orthorhombic BaPbZr$_{2}$O$_{6}$ in Pmm2, #25 was studied in GGA-PBE, where its cell length a equals 4.217 Å, its b equals 8.425 Å, its cell parameter along the c axis equals 4.256 Å, its density equals 6.841 g/cc and its average distance from each atom to its closest neighbor equals 2.202 Å.
Within GGA-PBE, orthorhombic HfW$_{3}$S$_{4}$O$_{4}$ in Cmmm, #65 (+0.75% (001) biaxial strain) is found to have a cell length a of 7.039 Å, a b of 8.630 Å, a cell parameter along the c axis of 6.070 Å, a density of 8.307 g/cc, an average distance from each atom to its closest neighbor of 2.178 Å and a minimum first-shell distance around S of 2.404 Å.
rhombohedral AuAg$_{3}$In in R3m, #160 was studied in r²SCAN, where its cell length a equals 3.023 Å, its cell parameter along the c axis equals 35.31 Å, its density equals 11.33 g/cc, its average distance from each atom to its closest neighbor equals 2.900 Å, its minimum first-shell distance around Ag equals 2.868 Å and its d$_{max}$ from Ag to its first coordination shell equals 3.023 Å.
Within GGA-PBEsol, tetragonal SnPbS$_{2}$ in P4/mmm, #123 is found to have a cell length a of 4.121 Å, a cell parameter along the c axis of 5.826 Å, a density of 6.548 g/cc and an average distance from each atom to its closest neighbor of 2.913 Å. Experimentally, SnPbS2 (teallite, Pnma) has a density of 6.4 g/cm³.
TaWSe2Te2 in P3m1 was studied in rev-vdW-DF2, where its cell length a equals 3.488 Å, its cell parameter along the c axis equals 13.54 Å, its density equals 9.054 g/cc and its average distance from each atom to its closest neighbor equals 2.644 Å.
Within GGA-PBE, monoclinic Mg$_{5}$Se$_{2}$Te$_{3}$ in C2/m, #12 is found to have a cell length a of 12.91 Å, a b of 5.809 Å, a cell parameter along the c axis of 9.148 Å, a density of 4.516 g/cc, an average distance from each atom to its closest neighbor of 2.798 Å and a β (conventional cell) of 134.8 degrees.
Within GGA-PBE, orthorhombic Pb$_{2}$TiSnO$_{6}$ in Amm2, #38 is found to have a cell length a of 3.994 Å, a b of 7.990 Å, a cell parameter along the c axis of 8.667 Å, a density of 8.129 g/cc, an average distance from each atom to its closest neighbor of 2.047 Å and a minimum first-shell distance around Ti of 1.772 Å.
In2GaAlS6 in P-6m2 (at 2 GPa) was studied in r²SCAN, where its cell length a equals 3.924 Å, its cell parameter along the c axis equals 15.33 Å, its density equals 4.213 g/cc, its average distance from each atom to its closest neighbor equals 2.423 Å, its minimum first-shell distance around Al equals 2.266 Å and its d$_{max}$ from Al to its first coordination shell equals 2.439 Å.
Within GGA-PBEsol, PrCrO3 in Pm-3m is found to have a cell length a of 3.797 Å, a density of 7.310 g/cc and an average distance from each atom to its closest neighbor of 2.056 Å. Experimentally, PrCrO3 (Pm-3m) has a = 3.89 Å (diffraction). Experimentally, PrCrO3 (perovskite, Pnma) has a density of 6.949 g/cm³ (from unit-cell volume).
Within GGA-PBEsol, orthorhombic AuCuSb in Pmm2, #25 (-1.5% (001) biaxial strain) is found to have a cell length a of 3.990 Å, a b of 4.147 Å, a cell parameter along the c axis of 6.585 Å, a density of 11.65 g/cc, an average distance from each atom to its closest neighbor of 2.681 Å and a minimum first-shell distance around Au of 2.628 Å.
NaLiTa2S6 in R32 (at 20 GPa) was studied in GGA-PBEsol, where its cell length a equals 6.263 Å, its cell parameter along the c axis equals 14.59 Å, its density equals 5.871 g/cc, its average distance from each atom to its closest neighbor equals 2.282 Å, its minimum first-shell distance around Ta equals 2.304 Å and its d$_{max}$ from Ta to its first coordination shell equals 2.344 Å.
Within r²SCAN, monoclinic PtNi$_{3}$GeSi$_{3}$ in Pm, #6 ([100] axis strained uniaxially by +1%) is found to have a cell length a of 5.324 Å, a b of 3.416 Å, a cell parameter along the c axis of 5.774 Å, a density of 8.351 g/cc, an average distance from each atom to its closest neighbor of 2.308 Å and a minimum first-shell distance around Ni of 2.241 Å.
Within r²SCAN, monoclinic Al$_{3}$InN$_{4}$ in Cm, #8 ([010] axis strained uniaxially by +0.75%) is found to have a cell length a of 11.75 Å, a b of 3.226 Å, a cell parameter along the c axis of 5.561 Å, a density of 4.484 g/cc, an average distance from each atom to its closest neighbor of 1.919 Å and a minimum first-shell distance around In of 2.082 Å.
Within GGA-PBEsol, ZrTiPd2Sn2 in P-4m2 is found to have a cell length a of 4.400 Å, a cell parameter along the c axis of 6.224 Å, a density of 8.123 g/cc, an average distance from each atom to its closest neighbor of 2.686 Å, a minimum first-shell distance around Zr of 2.721 Å and a d$_{max}$ from Zr to its first coordination shell of 2.721 Å.
Sr2ZnN2 in I4/mmm was studied in GGA-PBEsol, where its cell length a equals 3.826 Å, its cell parameter along the c axis equals 12.71 Å, its density equals 4.793 g/cc, its average distance from each atom to its closest neighbor equals 2.102 Å, its minimum first-shell distance around Zn equals 1.824 Å and its d$_{max}$ from Zn to its first coordination shell equals 1.824 Å. Measurements on Sr2ZnN2 (I4/mmm) find a = 3.857, c = 12.935 Å (diffraction).
monoclinic In$_{2}$GaAlO$_{6}$ in Cm, #8 was studied in GGA-PBE, where its cell length a equals 12.32 Å, its b equals 3.164 Å, its cell parameter along the c axis equals 6.452 Å, its density equals 5.807 g/cc, its average distance from each atom to its closest neighbor equals 1.958 Å and its β (conventional cell) equals 106.2 degrees.
orthorhombic tridymite (SiO2) in C2221 was studied in GGA-PBEsol, where its cell length a equals 4.984 Å, its b equals 8.836 Å, its cell parameter along the c axis equals 8.319 Å, its density equals 2.179 g/cc, its average distance from each atom to its closest neighbor equals 1.615 Å and its minimum first-shell distance around Si equals 1.610 Å. Experiment gives it a = 5.034, b = 8.755, c = 8.212 Å (diffraction, on the paper's own axes) and a density of 2.26 g/cm³ (α-tridymite).
hexagonal ScGaO$_{3}$ in P6$_{3}$cm, #185 was studied in r²SCAN, where its cell length a equals 5.719 Å, its cell parameter along the c axis equals 11.51 Å, its density equals 4.972 g/cc and its average distance from each atom to its closest neighbor equals 1.959 Å.
Within DFT-LDA, tetragonal La$_{2}$GaScO$_{6}$ in P4/mmm, #123 (pressurized to 5 GPa) is found to have a cell length a of 3.900 Å, a cell parameter along the c axis of 7.689 Å, a density of 6.934 g/cc, an average distance from each atom to its closest neighbor of 2.073 Å, a minimum first-shell distance around O of 1.854 Å and a d$_{max}$ from O to its first coordination shell of 1.990 Å.
Within rev-vdW-DF2, Ge4SSe3 in Pm (+0.5% uniaxial strain along [001]) is found to have a cell length a of 4.362 Å, a b of 3.841 Å, a cell parameter along the c axis of 10.94 Å, a density of 5.070 g/cc, an average distance from each atom to its closest neighbor of 2.544 Å and a minimum first-shell distance around Se of 2.586 Å.
Within rVV10, hexagonal GeSb4Te7 in P-3m1 (+1% biaxial strain in the (0001) plane) is found to have a cell length a of 4.422 Å, a cell parameter along the c axis of 23.68 Å, a density of 6.016 g/cc, an average distance from each atom to its closest neighbor of 3.084 Å, a minimum first-shell distance around Sb of 3.068 Å and a d$_{max}$ from Sb to its first coordination shell of 3.257 Å. Experimentally, unstrained GeSb4Te7 (trigonal, P-3m1) has a = 4.25, c = 23.852 Å and a density of 6.503 g/cm³ (calculated from lattice parameters).
Within GGA-PBEsol, monoclinic Pd$_{2}$Ni$_{6}$GeSi$_{7}$ in Pm, #6 ([010] axis strained uniaxially by -2.25%) is found to have a cell length a of 7.820 Å, a b of 3.308 Å, a cell parameter along the c axis of 7.864 Å, a density of 6.831 g/cc, an average distance from each atom to its closest neighbor of 2.307 Å and a minimum first-shell distance around Ni of 2.241 Å.
monoclinic YGaAl$_{2}$N$_{4}$ in C2/m, #12 ([100] axis strained uniaxially by -0.5%) was studied in r²SCAN, where its cell length a equals 10.14 Å, its b equals 3.057 Å, its cell parameter along the c axis equals 5.334 Å, its density equals 5.473 g/cc, its average distance from each atom to its closest neighbor equals 2.050 Å and its minimum first-shell distance around Al equals 1.971 Å.
monoclinic NbW$_{6}$MoPt$_{4}$ in Pm, #6 (-1% (010) biaxial strain) was studied in GGA-PBEsol, where its cell length a equals 4.692 Å, its b equals 4.512 Å, its cell parameter along the c axis equals 8.717 Å, its density equals 18.65 g/cc, its average distance from each atom to its closest neighbor equals 2.658 Å and its minimum first-shell distance around Pt equals 2.617 Å.
Within PBE+U, monoclinic KLiMnO$_{2}$ in C2/m, #12 is found to have a cell length a of 11.24 Å, a b of 3.439 Å, a cell parameter along the c axis of 8.476 Å and a β (conventional cell) of 120.5 degrees.
Within GGA-PBEsol, a sheet of Sb2S3 is found to have a cell length a of 3.865 Å, an average distance from each atom to its closest neighbor of 2.696 Å, a geometric thickness (center to center of the outermost atoms) of 6.470 Å, a minimum first-shell distance around S of 2.654 Å and a d$_{max}$ from S to its first coordination shell of 2.866 Å.
Within PBE+D3(BJ), trigonal HfTi$_{4}$Se$_{10}$ in P-3m1, #164 (pressurized to 3 GPa) is found to have a cell length a of 3.479 Å, a cell parameter along the c axis of 28.58 Å, a density of 6.429 g/cc, an average distance from each atom to its closest neighbor of 2.549 Å, a minimum first-shell distance around Hf of 2.621 Å and a d$_{max}$ from Hf to its first coordination shell of 2.621 Å.
V2WMoS8 in Pmm2 was studied in PBE+D3(BJ), where its cell length a equals 3.146 Å, its b equals 11.77 Å, its cell parameter along the c axis equals 5.460 Å, its density equals 5.241 g/cc, its average distance from each atom to its closest neighbor equals 2.357 Å and its minimum first-shell distance around Mo equals 2.386 Å.
hexagonal HfZrMn$_{4}$ in P6$_{3}$mc, #186 (moments aligned ferromagnetically) was studied in GGA-PBEsol, where its cell length a equals 4.844 Å, its cell parameter along the c axis equals 8.060 Å, its density equals 9.925 g/cc and its average distance from each atom to its closest neighbor equals 2.543 Å.
Ta2O5 in I4/mmm was studied in GGA-PBE, where its cell length a equals 5.295 Å, its cell parameter along the c axis equals 9.631 Å, its density equals 5.436 g/cc, its average distance from each atom to its closest neighbor equals 1.923 Å, its minimum first-shell distance around Ta equals 1.900 Å and its d$_{max}$ from Ta to its first coordination shell equals 1.940 Å. In the lab, Ta2O5 (rhombic) shows a density of 8.2 g/cm³.
Within rev-vdW-DF2, rhombohedral PbSiCSn in R3m, #160 (pressurized to 1.5 GPa) is found to have a cell length a of 3.290 Å, a cell parameter along the c axis of 52.20 Å, a density of 7.454 g/cc, an average distance from each atom to its closest neighbor of 2.374 Å, a minimum first-shell distance around Si of 1.831 Å and a d$_{max}$ from Si to its first coordination shell of 1.981 Å.
Within GGA-PBEsol, orthorhombic AgAlO$_{2}$ (+1.2% (010) biaxial strain) is found to have a cell length a of 5.415 Å, a b of 6.801 Å, a cell parameter along the c axis of 5.512 Å, a density of 5.459 g/cc, an average distance from each atom to its closest neighbor of 1.902 Å and a minimum first-shell distance around Ag of 2.299 Å. Experiment gives AgAlO2 (Pna21) a = 5.431, b = 6.98, c = 5.375 Å (diffraction, on the paper's own axes).